Calculated properties

Q: What does DFT (PBEsol) give for ErMnCo4 (F-43m)?
A: The lowest optical phonon at the zone centre (negative if imaginary) is 139.8 cm⁻¹.

Q: What does r2SCAN meta-GGA give for Cs2ThPbSeS3 (Pm)?
A: The static dielectric constant is 19.6.

Task: estimate the DFT (PBEsol) result for Rb<sub>5</sub>NaC<sub>2</sub>O<sub>6</sub>F<sub>2</sub> (Pm).
Answer: formation energy -1.98 eV/atom

Q: What does MACE-MPA-0 (machine-learned potential) give for MoN (P63/mmc) (-0.5% uniaxial strain along [0001])?
A: The volume is 9.9 Å³/atom.
Experiment gives unstrained MoN (P63mc) a volume of 10.01 Å³/atom (diffraction).

Q: What does vdW-DF-cx give for WMoPt<sub>2</sub> (I4/mmm)?
A: The formation energy is -0.24 eV/atom.

Q: What does OFR2 give for sinoite (disilicon dinitride oxide) ((100) biaxial strain, ε = +0.8%)?
A: The energy relative to the unstrained cell is 1.137 meV/atom and the mean in-plane stress, positive in tension is 2.189 GPa.

Task: estimate the HSE06 hybrid DFT result for B20 chromium monogermanide.
Answer: net magnetic moment 1.74 μB/atom

Q: What does r2SCAN meta-GGA give for C15 SrPt<sub>2</sub>?
A: The lattice constant a is 7.827 Å, the density is 13.23 g/cm³ and the mean distance to the nearest neighbour is 2.927 Å.
In experiments on it, a = 7.742 Å (Cu2Mg type (C15), X-ray diffraction) and the density is 13.65 g/cm³ (Cu2Mg type (C15)).

Task: estimate the HSE06 hybrid DFT result for Sb2SO6 (C2/c) (remark: doubtful: it includes the strain energy of another functional's geometry).
Answer: formation energy -1.28 eV/atom

Q: What does SevenNet-l3i5+D3(BJ) (machine-learned potential) give for In<sub>3</sub>GaAl<sub>2</sub>P<sub>4</sub>As<sub>2</sub> (Cm)?
A: The bulk modulus is 65 GPa.

Task: estimate the DFT-LDA result for T′-La2CuO4 (I4/mmm) (-1.5% biaxial strain in the (100) plane).
Answer: density of states within about 0.2 eV of the Fermi level 0.220 states/eV per atom, energy relative to the unstrained cell 4.488 meV/atom and mean in-plane stress, positive in tension -3.534 GPa

Task: estimate the DFT (PBEsol) result for MgLaCuGa2 (I-4m2).
Answer: bulk modulus 74 GPa

Task: estimate the GW (G0W0@HSE06) result for Cd<sub>2</sub>HgSTe<sub>2</sub> (Imm2).
Answer: calculated band gap 0.99 eV

Q: What does r2SCAN+D3(BJ) give for hcp Au (P63/mmc) (-1% uniaxial strain along [11-20]) (remark: doubtful: the k-mesh, or the interpolation on it, may be too coarse)?
A: The energy relative to the unstrained cell is 0.898 meV/atom and the uniaxial stress, positive in tension is -1.778 GPa.

Q: What does PET-OMat-S (machine-learned potential) give for Ga<sub>2</sub>AlB<sub>2</sub>As<sub>5</sub> (R3m)?
A: The formation energy is -0.04 eV/atom.

Q: What does PBEsol+DMFT give for TiZr<sub>2</sub>Al (I4/mmm)?
A: The largest lasting moment of a d shell in the paramagnet is 0.256 μB, the largest instantaneous moment of a d shell is 1.653 μB and the mass enhancement of the quasiparticles is 1.100.